Calculations on Al-site Ga (Ga_Al) (next to 2 Co and 6 Ni) in CoNi2Al3 [P-3m1, No. 164] (site fraction 1/18) with PET-OMat-S (machine-learned potential) yield a substitution energy of 0.60 eV. Calculations on a 2D sheet of α-germanium monosulfide (thickness 1 layer) with LDA (remark: doubtful: it relaxed to a cell whose proportions differ from the given one's by over 8%) yield an electron affinity of 3.46 eV. In experiments on GeS (Pnma), the electron affinity is 4.11 eV (photoemission ionisation energy minus band gap). With HSE, we obtain for a (001)-oriented surface of columbite titanium dioxide (film thickness 7.3 Å) a theoretical band gap of 3.64 eV. In the lab, TiO2 (Pbcn) shows an optical gap of 3.18 eV (nanostructure, roughly, taken as an indirect gap, at an unstated temperature, by EELS and diffuse reflectance, on a nanocrystalline powder). With GGA-PBEsol, we obtain for Al-site Co (Co_Al) (6-fold site) in Al4GeO8 [C2/m, No. 12] (site fraction 1/8) (remark: doubtful) a substitution energy of 5.50 eV. Calculations on a (10-11)-oriented surface of silver (Ag) [R-3m, No. 166] (film thickness 12.3 Å) with r²SCAN yield a surface energy of 0.94 J/m2. Experiment gives Ag (Fm-3m) a mean surface energy of 1.1 J/m² (solid-vapour, at the melting point). Calculations on Sn3S5Se [R3, No. 146] with HSE06@PBE yield a theoretical smallest direct gap of 2.059 eV. With r2SCAN+D3(BJ), we obtain for the (110) surface of NaH [Fm-3m] (8.5 Å film) a theoretical smallest direct gap of 4.198 eV. With r²SCAN, we obtain for a 2D sheet of Bi2Sb4Se3Te6 [C2/m, No. 12] (2-layer) an ionization potential of 4.97 eV.